{"compound": "Sc3AlN4", "space_group": "R-3m", "method": "SevenNet-0 (machine-learned potential)", "bulk modulus [GPa]": 221}
{"compound": "GaS", "system": "isolated sheet", "method": "PBE", "remark": "doubtful", "electron affinity [eV]": 3.8}
{"compound": "MoP", "space_group": "P-6m2", "system": "-0.8% uniaxial strain along [0001]", "method": "SevenNet-0 (machine-learned potential)", "volume [Å³/atom]": 15, "experiment": "unstrained MoP (P-6m2): volume 14.35 Å³/atom (diffraction)"}
{"compound": "HfZrO4", "space_group": "P-4m2", "system": "+2% uniaxial strain along [110]", "method": "vdW-DF2", "energy relative to the unstrained cell [meV/atom]": 5.414, "uniaxial stress, positive in tension [GPa]": 7.131}
{"compound": "Ge5Si", "space_group": "P3m1", "system": "+0.75% biaxial strain in the (11-20) plane", "method": "Tersoff (force field)", "remark": "without LO-TO splitting", "highest zone-center phonon frequency [cm-1]": 420}
{"compound": "WSSe", "space_group": "P-3m1", "method": "GW (G₀W₀@PBE)", "calculated smallest direct gap [eV]": 2.178, "experiment": "WSSe (alloy, P63/mmc): optical gap 1.77 eV (1 layer, micro-photoluminescence peak)"}
{"compound": "SrTiO3", "space_group": "Amm2", "system": "+0.8% uniaxial strain along [100]", "method": "PET-MAD-S 1.6 (machine-learned potential)", "energy relative to the unstrained cell [meV/atom]": 0.620, "uniaxial stress, positive in tension [GPa]": 2.083}
{"compound": "zeta-FeZn13", "system": "(001)-plane biaxial strain: +1.5%, cell clamped out of plane", "method": "PBEsol", "remark": "doubtful", "energy relative to the unstrained cell [meV/atom]": 4.188}
{"compound": "AgCuO", "space_group": "Cmme", "method": "PBE", "lattice constant a [Å]": 6.065, "lattice constant b [Å]": 7.430, "lattice constant c [Å]": 4.217, "density [g/cm³]": 6.550, "mean distance to the nearest neighbour [Å]": 1.939}
{"compound": "InGaAlAs3", "space_group": "Imm2", "method": "MS2", "hole mass (harmonic mean over directions) [m_e]": 0.149}
{"compound": "BaSrIn4As4", "space_group": "P-3m1", "method": "PET-OMat-S (machine-learned potential)", "elastic constant C44 [GPa]": 28.65}
{"compound": "Zr2N2O", "space_group": "I4/mmm", "system": "at 4.5 GPa", "method": "GW (G₀W₀@PBEsol)", "calculated smallest direct gap [eV]": 3.033}
{"compound": "CuGaO2", "space_group": "P-6m2", "method": "MACE-MPA-0 (machine-learned potential)", "elastic constant C44 [GPa]": 39.98, "Poisson's ratio (Hill average)": 0.454}
{"compound": "gamma-Si3N4", "space_group": "Fd-3m", "system": "(001)-plane biaxial strain: +1.6%, cell clamped out of plane", "method": "GFN1-xTB (tight binding)", "calculated band gap [eV]": 4.3, "experiment": "unstrained Si3N4 (c (cubic), Fd-3m): band gap 4.8 eV"}
{"compound": "Cd2I3Cl", "space_group": "R-3m", "method": "r2SCAN+D3(BJ)", "remark": "doubtful: it includes the strain energy of another functional's geometry", "formation energy [eV/atom]": -1.0}
{"compound": "LiNbO3-type InFeO3", "space_group": "R3c", "method": "LDA", "remark": "not the ground state", "density of states within about 0.2 eV of the Fermi level [states/eV per atom]": 0.593, "spin polarisation near the Fermi level [%]": -46.71, "largest spin moment on one atom [μB]": 3.586}